Calculated properties

Crystal & Space group & System & Method & Remark & Result & expt. \\
\hline
InBAl$_4$P$_2$Sb$_4$ & Pmm2 & 1/1 superlattice & mTASK & doubtful: the gap is so narrow that the bands may be inverted & electron effective mass m* 0.29 m_e & - \\
Pb5SnS6 & P4/mmm & - & HSE06 & - & calculated electronic band gap 0.4 eV & - \\
TiNbCoNiCu2 & P-3m1 & 2 + 2 superlattice & BEEF-vdW & - & atomic volume 13 Å³/atom & - \\
TaNbS$_4$ & P3m1 & 2/2 superlattice & rVV10 & - & atomic volume 20 Å³/atom & - \\
Ti$_2$CoAl$_2$ & I4mm & - & EAM (force field) & - & stiffness matrix element C44 43.63 GPa; Hill-averaged Poisson ratio 0.334; v$_L$ (polycrystal) 5.560 km/s; S-wave velocity of the polycrystalline material 2.774 km/s; Debye temperature from elastic wave velocities 368.2 K & - \\
Ba$_2$AgAuIn & Pmmm & 1/1 superlattice & PBEsol & - & DOS near E$_F$ (about ±0.4 eV) 0.611 states/eV per atom & - \\
Pd2Si & Fm-3m & - & WC & - & ΔE$_f$ -0.6 eV atom⁻¹ & Pd2Si (P-62m): formation enthalpy = -240 kJ/mol (298 K) \\
Ga$_2$TeSe & - & atomically thin sheet, bilayer, one layer rotated by 180°, Se directly above Ga & HSEsol & - & calculated electronic band gap 1.7 eV & - \\
AlSb & P6$_3$/mmc & - & sX-LDA & - & atomic volume 22 Å³/atom & AlSb (F-43m): volume = 28.86 Å³/atom (diffraction) \\
CrHfC2 & I41/amd & - & LDA & - & DOS near E$_F$ (about ±0.4 eV) 0.707 states/eV per atom; spin polarisation of the electronic states near the Fermi level 31.39 %; maximum atom-resolved spin moment 0.838 μ_B & - \\
Ta2Al3 & C2/m & - & AM05 & - & DOS near E$_F$ (about ±0.4 eV) 0.443 states/eV per atom & - \\
YScN$_2$ & P4/nmm & 2/2 superlattice & r²SCAN & - & bulk elastic modulus 182 GPa & - \\